* TiPdGe (P-62m), +1.6% uniaxial strain along [0001]: HSE12s volume per atom 15.4 Å3/atom; vs lab value: unstrained TiPdGe (P-62m): volume 15.52 Å³/atom (293 K, diffraction)
* CaPb2Hf3O9 (Cmmm), at 4.5 GPa: PET-OMat-S (machine-learned potential) volume per atom 13.8 Å3/atom
* CrZn12 (Im-3): SevenNet-l3i5 (machine-learned potential) (remark: not the ground state) volume per atom 15.4 Å3/atom
* FeIr4Cd3 (P4/mmm): MACE-MPA-0 (machine-learned potential) volume per atom 16.2 Å3/atom
* Mg2ScZn (I4/mmm): r²SCAN volume per atom 20.2 Å3/atom
* TiVGe4 (F222), +2.4% biaxial strain in the (001) plane: SevenNet-l3i5 (machine-learned potential) volume per atom 16.0 Å3/atom
* Ga2InP3 (P3m1): PBEsol volume per atom 21.8 Å3/atom
* Ga5AlN3Sb3 (Cm): PBEsol volume per atom 17.6 Å3/atom
* Yb2H3Br (P-3m1): SevenNet-0 (machine-learned potential) volume per atom 14.9 Å3/atom
* hexagonal BaF2: PET-MAD-S 1.6 (machine-learned potential) volume per atom 16.9 Å3/atom; vs lab value: BaF2 (Fm-3m): volume 19.86 Å³/atom (diffraction)
* cotunnite HfO2 (Pnma), -3% biaxial strain in the (001) plane: r²SCAN volume per atom 9.4 Å3/atom; vs lab value: unstrained HfO2 (P21/c): volume 11.53 Å³/atom (diffraction)
* Ti4GeN2 (Cmcm), -1.5% uniaxial strain along [100]: PBEsol volume per atom 12.0 Å3/atom